r²SCAN run on KCuTe (space group P-6m2, hexagonal) finished: volume = 28.8 Å³ per atom; vs experiment: KCuTe (P63/mmc): volume = 28.57 Å³/atom (diffraction)
HISS run on CaPS₃ (space group R-3, rhombohedral), free-standing 2D crystal, 4-layer slab finished: electron effective mass = 0.57 electron masses
HISS run on MnFeB2 (space group Amm2), (010) surface, 7.2 Å film finished: work function = 4.01 eV
HSE run on Zr2PdCu3In2 (space group P-4m2), Zn substituting for In, 1 in 8 finished: substitution energy = 0.31 eV